compound, measured, theory, volume [Å³ per atom]
C15 YIr2, volume 17.75 Å³/atom (diffraction), PBE, 18.1